Calculated properties

Crystal; Symmetry; Case; Functional; Remark; Result; measured
Bi2O2Se; I4/mmm; -; GW (G0W0 from PBE); -; computed electronic band gap 0.94 eV; -
AlSbTi6; P-6m2; at 7.5 GPa; r²SCAN; -; volume 16.3 Å^3/atom; -
AlGaInN3; Cc; -; GGA-PBEsol; -; E − E(Cm order, 71% unlike pairs) -0.390 meV per atom; -
CdTe; -; -1% uniaxial strain along [111]; GGA-PBEsol; -; "lattice parameter a 6.484 angstrom; ρ 5.848 g/cm³; mean nearest-neighbour (NN) spacing 2.804 angstrom; min. Cd–1NN distance 2.804 angstrom; longest Cd–neighbour distance in the first coordination sphere 2.809 angstrom; ⟨ε⊥⟩ 0.301 %"; "unstrained CdTe (F-43m): a = 6.482 Å; unstrained CdTe (cubic, F-43m): density 5.87 g/cm³ (300 K)"
PdPt3Ge4; Pm; +1.5% biaxial strain in the (010) plane; GGA-PBE; -; "lattice parameter a 5.909 angstrom; unit cell dimension b 3.644 angstrom; lattice constant c 6.306 angstrom; ρ 12.01 g/cm³; mean nearest-neighbour (NN) spacing 2.524 angstrom; min. Ge–1NN distance 2.516 angstrom"; -
O2Si; P6222; -; BKS (force field); -; structural energy difference relative to the P6322 form -71.82 meV per atom; -
As3Bi2Br3Ga2; -; 2D form, on the lattice of Bi2In2As3Br3; HSE06@PBE; -; computed electronic band gap 1.09 eV; -
ordered InSe0.5S0.5; P-3m1; -; PET-MAD-S 1.6+D3(BJ) (machine-learned potential); -; "elastic modulus C44 9.79 GPa; VRH Poisson's ratio 0.282"; -
hexagonal WO3; P6/mmm; -; GGA-PBE; -; formation enthalpy -2.12 eV/atom; WO3 (P21/c): formation enthalpy -200 kcal/mol
Al3GaN6Sc2; C2/m; C2/m order with 43% unlike pairs; GGA-PBE; -; E − E(C2/m order, 57% unlike pairs) -26.44 meV per atom; -
BCGa2W2; Amm2; -; PET-MAD-S 1.6 (machine-learned potential); -; lowest Γ-point phonon frequency excluding acoustic modes (imaginary reported as negative) 24.86 cm⁻¹; -
D022 Ni3V; -; at 8 GPa; GGA-PBE; -; volume 10.8 Å^3/atom; Ni3V (I4/mmm) at ambient pressure: volume 11.14 Å³/atom (diffraction)
GaInTe4Zn; C2; -1.5% biaxial strain in the (001) plane; r²SCAN; -; "hole effective mass (harmonic mean over directions) 0.240 m₀; E_strained − E_unstrained 3.795 meV per atom; mean biaxial stress (tension positive) -1.202 GPa"; -
GaIn4P2Sb3; R3m; +2.4% uniaxial strain along [0001], other dimensions held; revTPSS; -; computed electronic band gap 0.00 eV; -
cubic BP; -; +2.4% biaxial strain in the (001) plane; PW91; -; computed electronic band gap 0.84 eV; unstrained BP (F-43m): band gap 2.1 eV
Na2NbO6Ta; Fm-3m; -; GGA-PBE; doubtful; hole effective mass (harmonic mean over directions) 1.637 m₀; -